Computed values

Q: What does GGA-PBEsol give for Ga2PAs (space group F-43m)?
A: The lattice constant a is 11.09 Å.

Q: What does GGA-PBEsol give for indium-site tin in InSc2YN4 (space group I-4m2) (biaxial ε_∥ = -0.75% on (001), doping level 1/5)?
A: The lattice constant a is 4.591 Å, the lattice constant c is 9.252 Å, the mean distance from the doped site to its 6 nearest neighbours is 2.280 Å and the change in volume per atom is -0.298 %.

Q: What does GGA-PBEsol give for bromine-site sulfur in CrLiPBr (space group P3m1) (substituted fraction x = 1/9)?
A: The lattice constant a is 3.522 Å, the lattice constant c is 6.349 Å, the mean distance from the doped site to its 6 nearest neighbours is 2.551 Å and the change in volume per atom is -1.794 %.

Task: estimate the GGA-PBE result for ZnSiN2 (space group P3m1).
Answer: lattice constant a 3.070 Å, lattice constant c 5.266 Å, density 4.692 g/cm³, mean distance to the nearest neighbour 1.791 Å and shortest distance between two atoms 1.658 Å

Task: estimate the GGA-PBEsol result for GaAlInYO6 (space group R3).
Answer: lattice constant a 5.316 Å, lattice constant c 13.69 Å, density 5.894 g/cm³, mean distance to the nearest neighbour 1.988 Å, mean distance from Ga to its 6 nearest neighbours 2.045 Å and mean distance from Al to its 6 nearest neighbours 1.951 Å

Task: estimate the GGA-PBEsol result for nitrogen-site oxygen in Ti2CN (space group C2/m) (doped with 12.5% oxygen).
Answer: lattice constant a 9.971 Å, lattice constant b 3.006 Å, lattice constant c 5.206 Å, mean distance from the doped site to its 6 nearest neighbours 2.185 Å and change in volume per atom 0.233 %

Q: What does GGA-PBE give for lead-site tin (next to 10 Pb and 2 Sb) in Pb4Sb (space group P-1) (substituted fraction x = 1/28)?
A: The lattice constant a is 3.654 Å, the lattice constant b is 6.323 Å, the lattice constant c is 7.338 Å and the change in volume per atom is 0.129 %.

Q: What does GGA-PBE give for GaInPAs (space group P3m1)?
A: The lattice constant a is 4.123 Å and the lattice constant c is 20.49 Å.

Task: estimate the r²SCAN result for nitrogen-site oxygen (site 2 of 3) in AlSc4N5 (space group Immm) (doped with 20% oxygen).
Answer: lattice constant a 3.111 Å, lattice constant b 4.406 Å, lattice constant c 15.70 Å, mean distance from the doped site to its 6 nearest neighbours 2.258 Å and change in volume per atom -0.443 %

Q: What does PBE+D3(BJ) give for Ga8Se5S3 (space group P3m1)?
A: The lattice constant a is 3.703 Å and the lattice constant c is 31.37 Å.

Task: estimate the GGA-PBE result for Al4NiPtCo2 (space group Amm2).
Answer: lattice constant a 4.139 Å, lattice constant b 5.879 Å, lattice constant c 8.316 Å, density 7.870 g/cm³, mean distance to the nearest neighbour 2.507 Å and mean distance from Ni to its 14 nearest neighbours 2.714 Å

Task: estimate the r²SCAN result for Ag substituting for Li in Li (space group Im-3m) (1 in 54) (remark: doubtful).
Answer: lattice constant a 3.426 Å and mean distance from the doped site to its 8 nearest neighbours 2.822 Å

Q: What does PBE+D3(BJ) give for 3R-NbSe2 (space group R3m)?
A: The lattice constant a is 3.416 Å, the lattice constant c is 18.57 Å, the density is 6.658 g/cm³, the mean distance to the nearest neighbour is 2.590 Å and the mean spacing of the layers is 6.190 Å.
When NbSe2 (R3m) is measured, a = 3.45, c = 18.88 Å (diffraction). When NbSe2 (4H) is measured, the density is 6.46 g/cm³.

Q: What does GGA-PBE give for carbon-site boron (site 2 of 5) in SnC (space group R3m) (doped with 20% boron)?
A: The lattice constant a is 3.601 Å, the lattice constant c is 45.07 Å, the mean distance from the doped site to its 4 nearest neighbours is 2.279 Å and the change in volume per atom is 2.665 %.

Task: estimate the LDA result for P substituting for Ge (site 1 of 4) in GeSi2 (space group P3m1) (1 in 12).
Answer: lattice constant a 3.862 Å, lattice constant c 18.87 Å, mean distance from the doped site to its 4 nearest neighbours 2.321 Å and change in volume per atom -0.818 %

Task: estimate the GGA-PBEsol result for sulfur-site chlorine in wurtzite CdS (space group P6_3mc) (substituted fraction x = 1/18).
Answer: lattice constant a 4.148 Å, lattice constant c 6.774 Å, mean distance from the doped site to its 4 nearest neighbours 2.763 Å and change in volume per atom 1.715 %

Task: estimate the r²SCAN result for ZnHgS2 (space group P3m1).
Answer: lattice constant a 3.970 Å and lattice constant c 6.637 Å

Q: What does GGA-PBE give for CdPb2S2Se (space group P3m1)?
A: The lattice constant a is 4.176 Å and the lattice constant c is 10.22 Å.

Task: estimate the PBE+D3(BJ) result for sulfur-site phosphorus (next to 3 Zr) in VZrS4 (space group P-6m2) (biaxial ε_∥ = +1% on (0001), doping level 1/16).
Answer: lattice constant a 3.390 Å, lattice constant c 11.49 Å, mean distance from the doped site to its 3 nearest neighbours 2.558 Å and change in volume per atom -1.329 %

Q: What does rev-vdW-DF2 give for tellurium-site bismuth (site 4 of 4) in MoW3S4Te4 (space group P3m1) (doped with 8.33% bismuth)?
A: The lattice constant a is 3.347 Å, the lattice constant c is 26.43 Å, the mean distance from the doped site to its 3 nearest neighbours is 2.890 Å and the change in volume per atom is -0.049 %.

Task: estimate the GGA-PBEsol result for Si3C (space group R3m).
Answer: lattice constant a 3.309 Å, lattice constant c 17.98 Å, density 2.812 g/cm³, mean distance to the nearest neighbour 2.013 Å and shortest distance between two atoms 1.906 Å

Q: What does PBE+D3(BJ) give for MoWS2Se2 (space group Pm)?
A: The lattice constant a is 5.576 Å, the lattice constant b is 3.219 Å, the lattice constant c is 6.431 Å, the density is 7.542 g/cm³, the mean distance to the nearest neighbour is 2.445 Å and the β of the conventional cell is 106.8 °.

Q: What does r²SCAN give for Sn3Ge5 (space group Cm)?
A: The lattice constant a is 15.87 Å, the lattice constant b is 4.234 Å, the lattice constant c is 7.355 Å, the density is 5.449 g/cm³, the mean distance to the nearest neighbour is 2.562 Å and the β of the conventional cell is 117.5 °.

Task: estimate the GGA-PBE result for tantalum-site zirconium (site 2 of 3) in NbTa3N4 (space group Pmm2) (substituted fraction x = 1/12).
Answer: lattice constant a 2.963 Å, lattice constant b 5.796 Å, lattice constant c 5.132 Å, mean distance from the doped site to its 6 nearest neighbours 2.287 Å and change in volume per atom 0.804 %